Calculated properties

- magnesium gallium selenide (Mg$_{4}$Ga$_{6}$Se$_{13}$) (space group No. 217), (100)-oriented surface: r2SCAN+rVV10 surface energy σ 0.42 J/m²
- Hf-Pd-Zn compound HfPd$_{2}$Zn$_{2}$ (space group No. 139), (001)-oriented surface: RPBE ΔE_H (RPBE) 0.14 eV, CO adsorption energy (RPBE) -0.37 eV, RPBE adsorption energy difference ΔE_H − ΔE_CO 0.51 eV
- V$_{2}$BiTe$_{3}$I (space group No. 156): r2SCAN+D4 V/N 29.6 Å³/atom
- (001) Ta$_{16}$Ca$_{7}$TeO$_{48}$ surface (space group No. 139): r2SCAN meta-GGA (remark: may be polar) surface energy σ 1.15 J/m²
- Li-Ni-Sn compound LiNiSn (space group No. 216): r2SCAN meta-GGA net magnetic moment μ 0.00 μ_B/atom
- Re4OsC2 (space group P63/mmc): r2SCAN meta-GGA net magnetic moment μ 0.00 μ_B/atom
- BeSi$_{4}$O$_{9}$ (space group No. 5): r2SCAN meta-GGA V/N 11.9 Å³/atom
- Co-Ni-Ir compound CoNi$_{2}$Ir$_{5}$ (space group No. 115), (112)-oriented surface, slab: large: learned potential, on a structure that it relaxed and DFT didn't MLIP adsorption energy of N (MLIP-relaxed structure, no DFT relaxation) -0.26 eV, MLIP adsorption energy of O (MLIP-relaxed structure, no DFT relaxation) 0.37 eV, ΔΔE_ads(N − O) with both relaxation and energies from a machine-learning interatomic potential and no DFT relaxation -0.63 eV
- TaZrSi$_{2}$PS (space group No. 129): r2SCAN meta-GGA G-modulus 103 GPa, Young's modulus (Y) 250 GPa
- B1 zirconium monocarbide: r2SCAN meta-GGA bulk modulus B$_{0}$ 231 GPa; vs experimental value: bulk modulus 206 GPa (298 K)
- (103) Pd$_{10}$Ni$_{8}$Ti$_{4}$ScLu surface (space group No. 123), nonmagnetic calculation: r2SCAN meta-GGA surface energy σ 2.12 J/m²
- EuAg15BeAl7B8O32 (space group No. 1): r2SCAN meta-GGA (remark: the magnetic order is undecided) net magnetic moment μ 0.10 μ_B/atom
- cadmium indium tin arsenide (CdIn$_{2}$SnAs$_{4}$) (space group No. 121), (102)-oriented surface: r2SCAN meta-GGA r²SCAN adsorption energy E$_{ads}$ of molecularly adsorbed H$_{2}$ -0.05 eV
- zinc indium gallium sulfide (Zn$_{5}$In$_{4}$Ga$_{4}$S$_{17}$) (space group No. 82): HSE06 hybrid DFT theoretical band gap 2.90 eV
- copper aluminum oxide (Cu$_{2}$AlO$_{4}$) (space group No. 227), (100)-oriented surface: r2SCAN meta-GGA workfunction 6.30 eV
- (001) Th$_{2}$O$_{2}$S surface (space group No. 139): r2SCAN meta-GGA surface energy σ 0.37 J/m²
- Bi16Se3 (space group R-3m): r2SCAN+D4 bulk modulus B$_{0}$ 31 GPa
- iron aluminum chromium oxide (FeAlCrO$_{4}$) (space group No. 74), (110)-oriented surface: RPBE ΔE_O (RPBE) 0.51 eV, CO adsorption energy (RPBE) -0.71 eV, RPBE adsorption energy difference ΔE_O − ΔE_CO 1.22 eV
- HfTh$_{2}$Sc$_{15}$Ca$_{6}$O$_{32}$ (space group No. 6): r2SCAN meta-GGA V/N 12.0 Å³/atom
- (201) Al$_{2}$TeO$_{6}$ surface (space group No. 62): r2SCAN meta-GGA surface energy σ 1.49 J/m²
- Ca-Cu-Al compound CaCu$_{3}$Al$_{2}$ (space group No. 191): r2SCAN meta-GGA enthalpy of formation -0.30 eV atom⁻¹
- SrPo (strontium polonide) (space group No. 225): HSE06 hybrid DFT V/N 40.2 Å³/atom; vs experimental value: volume 39.23 Å³/atom (diffraction)
- thorium magnesium boride (ThMg$_{35}$B$_{72}$) (space group No. 8): r2SCAN meta-GGA net magnetic moment μ 0.00 μ_B/atom
- zinc indium phosphide (Zn$_{3}$In$_{6}$P$_{8}$) (space group No. 119): r2SCAN+rVV10 net magnetic moment μ 0.00 μ_B/atom
- cubic barium fluoride (space group No. 225): r2SCAN+rVV10 V/N 19.5 Å³/atom; vs experimental value: volume 19.86 Å³/atom (diffraction)
- Ga$_{8}$O$_{11}$F$_{2}$ (space group No. 12): HSE06 hybrid DFT theoretical smallest direct gap 2.25 eV, theoretical band gap with SOC 2.10 eV
- Nb$_{4}$Zr$_{4}$Si$_{8}$Sb$_{4}$Se$_{3}$S (space group No. 99): r2SCAN meta-GGA Wulff-averaged surface energy 0.60 J/m², Wulff area ratio A$_{hkl}$/A$_{total}$ for the dominant form 72 %, particle flatness (Wulff model) 5.24, elongation ratio of the Wulff shape 1, equilibrium morphology sphericity 0.61, energy of formation of a 5 nm nanocrystal -0.702 eV atom⁻¹
- delta′-SrSiO3 (space group P21/c), (001) surface: r2SCAN meta-GGA surface energy σ 0.83 J/m²
- barium gallium niobium oxide (Ba$_{2}$GaNbO$_{6}$) (space group No. 194): HSE06 hybrid DFT theoretical band gap 3.41 eV
- ZnBe3Se4 (space group Amm2): derived from a search for surface states (r2SCAN+rVV10) (remark: may differ on a face or cut of like energy) surface-to-bulk band gap ratio (semilocal DFT) 91 %
- zirconium cobalt boride (Zr$_{3}$Co$_{11}$B$_{4}$) (space group No. 191): r2SCAN meta-GGA largest site-resolved magnetic moment 1.79 μ_B, magnetic polarization J 0.00 T, absolute value of the spin polarization at E$_{F}$ 0.00 %, ferromagnetic stabilization energy relative to the lowest competing magnetic order -8 meV per magnetic atom
- Au$_{17}$Zr$_{36}$BC$_{18}$ (space group No. 187): r2SCAN meta-GGA ρ 9.37 g cm⁻³, energy of cohesion 6.37 eV atom⁻¹, N(E$_{F}$) 0.745 per eV per atom